compound	space group	system	theory	remark	result	expt.
monoclinic WMo3S2Se6	#8	-	PBE+D3(BJ)	-	lattice parameter a 25.85 Å; b-axis lattice constant 3.245 Å; lattice constant c 5.618 Å	-
tetragonal TiAu2	#139	Nb-for-Ti substitution, 1 in 9	PBEsol	-	lattice parameter a 3.416 Å; lattice constant c 8.478 Å; doped-site bond distance d_avg, averaged over the 10 nearest neighbours 2.818 Å; change in cell volume per atom 0.467 %	-
orthorhombic Ti2PtPdSi2	#31	Al-for-Si substitution (next to 1 Pd, 3 Pt and 5 Ti), 1 in 8	PBE	-	lattice parameter a 3.816 Å; b-axis lattice constant 6.364 Å; lattice constant c 7.447 Å; doped-site bond distance d_avg, averaged over the 9 nearest neighbours 2.634 Å; change in cell volume per atom 0.801 %	-
zinc-blende GaAs	-	S-for-As substitution, 1 in 16	PBE	-	lattice parameter a 5.759 Å; doped-site bond distance d_avg, averaged over the 4 nearest neighbours 2.512 Å; change in cell volume per atom 0.648 %	-
monoclinic TiSiN2O	#8	-	PBE	-	lattice parameter a 5.367 Å; b-axis lattice constant 9.616 Å; lattice constant c 5.240 Å; angle between the a and c axes of the conventional cell 99.61 degrees	-
rhombohedral La2CCl	#166	-	PBEsol	-	lattice parameter a 3.814 Å; lattice constant c 21.58 Å	a = 3.878, c = 21.691 Å (diffraction)
SnGeSeTe	R3m	-	PBEsol	-	lattice parameter a 4.177 Å; lattice constant c 20.82 Å	-
orthorhombic Ca3AsSb	#25	La-for-Ca substitution (6-fold site), under -1% of biaxial strain in the (001) plane (on the ordered crystal's own axes), 8.33% La	PBE	-	lattice parameter a 4.745 Å; b-axis lattice constant 5.235 Å; lattice constant c 7.314 Å; doped-site bond distance d_avg, averaged over the 6 nearest neighbours 3.332 Å; change in cell volume per atom 0.389 %	-
Au2CdInSn	P-6m2	Ag substituting for In (site 2 of 2), 16.7% Ag	PBEsol	-	lattice parameter a 4.383 Å; lattice constant c 13.37 Å; doped-site bond distance d_avg, averaged over the 6 nearest neighbours 2.909 Å; change in cell volume per atom -0.435 %	-
TiTaO4	I41md	Co substituting for Ti, 1 in 6	PBE	-	lattice parameter a 6.739 Å; lattice constant c 6.040 Å; doped-site bond distance d_avg, averaged over the 6 nearest neighbours 2.117 Å; change in cell volume per atom -0.427 %	-
cubic Ba2ZrTiO6	#225	Rb-for-Ba substitution, 1 in 8	PBE	-	lattice parameter a 8.263 Å; doped-site bond distance d_avg, averaged over the 12 nearest neighbours 2.968 Å; change in cell volume per atom 0.087 %	-
trigonal TaSiC2	#156	As-for-C substitution (site 4 of 6), 1 in 18	PBE	-	lattice parameter a 3.248 Å; lattice constant c 16.80 Å; doped-site bond distance d_avg, averaged over the 4 nearest neighbours 2.426 Å; change in cell volume per atom 2.804 %	-
trigonal W4S7Se	#156	-	r²SCAN+D3(BJ)	-	lattice parameter a 3.184 Å; lattice constant c 24.96 Å	-
ZnGeO3 ilmenite	-	Si-for-Ge substitution, 1 in 8	PBEsol	-	lattice parameter a 4.955 Å; lattice constant c 13.82 Å; doped-site bond distance d_avg, averaged over the 6 nearest neighbours 1.810 Å; change in cell volume per atom -1.104 %	-
löllingite (FeAs2)	-	-	PBE	-	lattice parameter a 5.313 Å; b-axis lattice constant 6.000 Å; lattice constant c 2.892 Å	a = 5.301, b = 5.986, c = 2.882 Å (diffraction, on the paper's own axes)
orthorhombic HfZrO4	#59	-	PBEsol	-	lattice parameter a 3.574 Å; b-axis lattice constant 3.575 Å; lattice constant c 10.32 Å; mass density 8.403 g/cm3; mean NN distance 2.070 Å; shortest interatomic contact 2.067 Å	-
monoclinic BaNi2As2	#12	-	PBE	-	lattice parameter a 12.45 Å; b-axis lattice constant 4.169 Å; lattice constant c 4.182 Å; mass density 6.553 g/cm3; mean NN distance 2.571 Å; angle between the a and c axes of the conventional cell 109.2 degrees	-
rhombohedral In2CS	#160	-	PBE	-	lattice parameter a 3.849 Å; lattice constant c 20.17 Å	-
PtCuAl4	I422	-	PBEsol	-	lattice parameter a 6.086 Å; lattice constant c 4.967 Å	-
triclinic Cd5Zn5S2Te8	#1	-	PBEsol	-	lattice parameter a 4.340 Å; b-axis lattice constant 7.526 Å; lattice constant c 17.94 Å	-
cubic AgCdSb	#216	-	PBE	-	lattice parameter a 6.684 Å	-
cubic LaFe4P12	#204	Mn-for-Fe substitution, 12.5% Mn	PBE	-	lattice parameter a 7.854 Å; doped-site bond distance d_avg, averaged over the 6 nearest neighbours 2.334 Å; change in cell volume per atom 1.056 %	-
VWN2	Pmm2	Sn substituting for W, 12.5% Sn	r2SCAN	-	lattice parameter a 2.785 Å; b-axis lattice constant 2.829 Å; lattice constant c 4.870 Å; doped-site bond distance d_avg, averaged over the 6 nearest neighbours 2.270 Å; change in cell volume per atom 1.671 %	-
tetragonal Ni3O4	#141	-	PBEsol	doubtful	lattice parameter a 5.678 Å; lattice constant c 8.026 Å	-